Calculated properties

LiCu2 (Fd-3m)
functional: r2SCAN+rVV10
equilibrium crystal shape (ECS) elongation: 1
ECS flatness: 1
mean specific surface energy of the Wulff polyhedron: 1.419 J/m2
E_f of a 5 nm nanoparticle: 0.136 eV/atom
Wadell sphericity of the Wulff polyhedron: 0.98

Y3RuGe3 (C2/m, No. 12)
functional: DFT-r2SCAN
volume: 21.2 A^3/atom

Nd2InTe (R-3m)
functional: DFT-r2SCAN
enthalpy of formation: -1.11 eV/atom

Ta2Ni7 (C2/m, No. 12)
functional: DFT-r2SCAN
enthalpy of formation: -0.28 eV/atom

(100)-oriented MnCoP surface (Pnma, No. 62)
functional: DFT-r2SCAN
E_vac − EF: 3.62 eV

ordered ZnSe0.875S0.125 (F-43m, No. 216)
functional: r2SCAN+rVV10
magnetic moment per atom: 0.00 μB per atom

Sr3CaO4 (Pm-3m), interstitial C
functional: r2SCAN, against HSE06's band edges
donor transition level below the conduction band minimum: 2.60 eV
acceptor level above the VBM: 3.66 eV
ionisation energy of the defect's deepest level with respect to the closer band edge: 2.26 eV

SrCrO4 (P21/c)
functional: DFT-HSE06
computed band-gap energy: 4.28 eV
measured: band gap = 2.44 eV (powder, UV-visible diffuse reflectance)

CuHgInTe3 (I-42d, No. 122)
functional: DFT-HSE06
computed band-gap energy: 0.64 eV

MnFe2Ga3 (Cmmm, No. 65), without spin polarization
functional: DFT-r2SCAN
volume: 11.8 A^3/atom

SrMg2Ga2N4 (C2/m, No. 12)
functional: an estimate of Ce³⁺'s light (r2SCAN+U ΔSCF and a learned potential's force constants, scaled to measurement)
estimated Ce³⁺ 5d→4f emission energy: 2.32 eV

Cu3TeS3Cl (R3m)
functional: DFT-r2SCAN
density: 4.68 g/cm^3
energy relative to the most stable decomposition products: 27 meV per atom
cohesion energy: 3.31 eV/atom

Y3GaC (Pm-3m), (221) surface
functional: r2SCAN+rVV10
surface formation energy: 1.60 J/m2

BaY2Si2O7F2 (P-1, No. 2)
functional: DFT-r2SCAN
volume: 13.4 A^3/atom
measured: volume = 13.37 Å³/atom (293 K, diffraction)

LuScRh2 (Fm-3m)
functional: DFT-r2SCAN
incompressibility: 142 GPa

TiMoAs2 (Pmc21, No. 26)
functional: DFT-r2SCAN
density: 7.30 g/cm^3
energy relative to the most stable decomposition products: 25 meV per atom
cohesion energy: 4.67 eV/atom
electronic density of states at the Fermi level N(EF): 0.36 per eV per atom

Na3AgSe2 (Ibam)
functional: DD-r2SCANH with spin-orbit coupling
computed band-gap energy: 2.72 eV

Cs2Cd3Te4 (Ibam, No. 72), neutral V_Te center
functional: r2SCAN+rVV10
change in total supercell magnetisation on introducing a vacancy: 0.00 μB

ordered PbHf0.5Ti0.5O3 (I4mm, No. 107)
functional: DFT-HSE06
computed minimum direct band gap: 3.87 eV
computed electronic band gap Eg with SOC included: 3.13 eV

In2AsSe (P4/mmm)
functional: DFT-r2SCAN
G: 38 GPa
Young modulus: 97 GPa

In7AlBi8 (F-43m)
functional: r2SCAN+rVV10
equilibrium crystal shape (ECS) elongation: 1
ECS flatness: 1
largest {hkl} Wulff area fraction: 88 %
mean specific surface energy of the Wulff polyhedron: 0.447 J/m2
E_f of a 5 nm nanoparticle: 0.107 eV/atom
Wadell sphericity of the Wulff polyhedron: 0.93

LiTa11Si24 (C2, No. 5)
functional: DFT-r2SCAN
volume: 14.4 A^3/atom

TaV3C2 (Imma)
functional: r2SCAN+rVV10
density: 8.44 g/cm^3
energy relative to the most stable decomposition products: 110 meV per atom
cohesion energy: 6.94 eV/atom
electronic density of states at the Fermi level N(EF): 0.64 per eV per atom

CsAgZrTe3 (P21/m, No. 11)
functional: r2SCAN+rVV10
magnetic moment per atom: 0.00 μB per atom

(112)-oriented Ta2Ni3Ru3 surface (Pmmm, No. 47)
functional: learned potential, on a structure that it relaxed and DFT didn't
MLIP adsorption energy of CO at the MLIP-relaxed geometry, without DFT relaxation: -1.98 eV

strontium dialuminate (C2/c, No. 15)
functional: r2SCAN for the defects, against the other code's G0W0 band edges
p-type doping limit above the G0W0 VBM: 1.49 eV
n-type doping limit below the G0W0 CBM: -0.14 eV

(102)-oriented AgHg2BS4 surface (I-4, No. 82)
functional: r2SCAN+rVV10
surface formation energy: 0.37 J/m2

(10-10)-oriented Fe7Co2 surface (P-3m1, No. 164)
functional: DFT-r2SCAN
surface formation energy: 2.77 J/m2

(101)-oriented α-tetraphosphorus trisulfide surface
functional: r2SCAN+rVV10
surface formation energy: 0.17 J/m2

Y16C7SbS8 (P-1, No. 2)
functional: DFT-HSE06
volume: 19.7 A^3/atom

K2MgSe2 (Ibam, No. 72)
functional: r2SCAN+rVV10
incompressibility: 25 GPa

(20-21)-oriented Zr2AlN MAX phase surface
functional: r2SCAN+rVV10
surface formation energy: 1.96 J/m2